Simulation summary

SrGe2Te3 (space group Immm) by GGA-PBEsol (remark: doubtful) -> mean electronic relative permittivity 25.78, long-wavelength refractive index (mean over directions) 5.077
MgAgCl3 (magnesium silver chloride) (space group No. 162) by HSE (remark: doubtful: it relaxed to a cell whose proportions differ from the given one's by over 8%) -> volume 25.4 Å³/atom
Au2CdSiTe4 (space group No. 121) by GGA-PBEsol (remark: without LO-TO splitting) -> highest zone-center phonon 328 cm-1
Re3TiS4Te4 (space group No. 160) by r²SCAN -> density 7.682 g/cm³, mean distance to the nearest neighbour 2.473 Å, lattice constant a 7.026 Å, lattice constant c 18.89 Å, mean distance from the Ti site to its 6 nearest neighbours 2.607 Å
Y2CoWO6 (space group R-3), spins ferromagnetic by HSE -> magnetic moment 0.30 μB/atom
InScSe2 (indium scandium selenide) (space group No. 12) by PET-MAD-S 1.6 (machine-learned potential) -> shear modulus (Hill average) 20.72 GPa, Young's modulus (Hill average) 52.60 GPa, highest zone-centre vibration of the computed cell 267.4 cm⁻¹, Poisson's ratio (Hill average) 0.269, longitudinal speed of sound in a polycrystal 3.601 km/s, transverse speed of sound in a polycrystal 2.024 km/s
Mg2Pd5Ag3Au2 (space group Cm), at 7.5 GPa by HSEsol -> theoretical band gap 0.00 eV
NiVSb2 (nickel vanadium antimonide) (space group No. 194) by GGA-PBEsol -> lowest optical phonon at the zone centre (negative if imaginary) 78.53 cm⁻¹
TiCr2NbO8 (titanium chromium niobium oxide) (space group No. 21), pressurized to 6 GPa by r²SCAN -> magnetic moment 0.42 μB/atom
Sc3As2Te (space group No. 164) by MS1 -> density of states within about 0.2 eV of the Fermi level 0.268 states/eV per atom
ilmenite-type zinc metagermanate by GGA-PBEsol -> electron effective mass 0.23 m_e
BeCd3Zn6S10 (beryllium cadmium zinc sulfide) (space group No. 6) by HSE -> theoretical smallest direct gap 2.727 eV
Na2ScInCl6 (sodium scandium indium chloride) (space group No. 146), R3 ordering, 100% unlike pairs by GGA-PBEsol -> volume 26.5 Å³/atom
K2HfHF5 (space group No. 38) by rSCAN -> median energy of the optical transitions 12.02 eV
Cu2MnHfS4 (copper manganese hafnium sulfide) (space group No. 121), -1% equibiaxial strain in (010) by PET-OMat-S (machine-learned potential) -> energy relative to the unstrained cell 1.328 meV/atom, mean in-plane stress, positive in tension -1.045 GPa
Sn2Cd2SeTe3 (space group No. 166) by r²SCAN -> volume 28.8 Å³/atom
InAl2Sb3 (indium aluminum antimonide) (space group No. 44), [010], [100] shear strain component = +1.5% by MACE-MPA-0 (machine-learned potential) -> lowest optical phonon at the zone centre (negative if imaginary) 51.98 cm⁻¹
Hg2Zn5S5Se2 (space group R3m) by r²SCAN -> density 5.588 g/cm³, mean distance to the nearest neighbour 2.378 Å, lattice constant a 3.962 Å, lattice constant c 68.63 Å, mean distance from the Hg site to its 4 nearest neighbours 2.543 Å
intermetallic FeCoPtNi (space group No. 10) by GGA-PBEsol -> formation energy -0.07 eV/atom
intermetallic NbIr2Co (space group No. 63) by PET-OMat-S (machine-learned potential) -> volume 14.2 Å³/atom
C12H10I2ZnN2O4 (space group No. 2) by DD-RSH-CAM -> theoretical smallest direct gap 4.136 eV
La4Ti3O12 (lanthanum titanium oxide) (space group No. 148), pressurized to 6 GPa by HSE -> volume 11.8 Å³/atom [experiment: La4Ti3O12 (R-3) at ambient pressure: volume 12.33 Å³/atom (diffraction)]
CrB-type scandium monosilicide by GGA-PBEsol -> theoretical band gap 0.00 eV [experiment: band gap 0 eV (metallic, no gap)]
Ta4CdC2As (space group No. 187) by r²SCAN -> formation energy -0.52 eV/atom
TiZrW2C4 (titanium zirconium tungsten carbide) (space group No. 10) by PET-OMAD-S (machine-learned potential) -> shear modulus (Hill average) 170.9 GPa, Young's modulus (Hill average) 428.5 GPa, Poisson's ratio (Hill average) 0.254, longitudinal speed of sound in a polycrystal 6.926 km/s, transverse speed of sound in a polycrystal 3.979 km/s, elastic Debye temperature 597.6 K
intermetallic Co6CuAg (space group No. 25), pressurized to 5 GPa by r²SCAN -> lattice constant a 4.085 Å, lattice constant b 5.129 Å, lattice constant c 4.367 Å, density 9.528 g/cm³, mean distance to the nearest neighbour 2.439 Å, shortest distance from Co to its first shell of neighbours 2.381 Å
LaCoPtSi2 (lanthanum cobalt platinum silicide) (space group No. 129) by LDA -> density of states within about 0.2 eV of the Fermi level 0.601 states/eV per atom, spin polarisation near the Fermi level 4.21 %, largest spin moment on one atom 0.469 μB
Ga3Se3S (space group No. 166) by LDA -> lowest optical phonon at the zone centre (negative if imaginary) 39.87 cm⁻¹
C8H7Cl4N2O2 (space group P21/m), at 1.5 GPa by HSE06+D3(BJ) -> theoretical band gap 0.00 eV
InAl4BAs6 (space group No. 8) by PET-MAD-S 1.6 (machine-learned potential) -> formation energy -0.35 eV/atom
Sn3S2Se2Te2 (space group No. 164), P3m1 ordering, 17% unlike pairs by r²SCAN-L -> density of states within about 0.4 eV of the Fermi level 0.246 states/eV per atom
intermetallic MgTiPd2 (space group No. 65) by PET-MAD-S 1.6 (machine-learned potential) -> shear modulus (Hill average) 36.22 GPa, Young's modulus (Hill average) 97.71 GPa, Poisson's ratio (Hill average) 0.349, longitudinal speed of sound in a polycrystal 4.585 km/s, transverse speed of sound in a polycrystal 2.210 km/s, elastic Debye temperature 293.8 K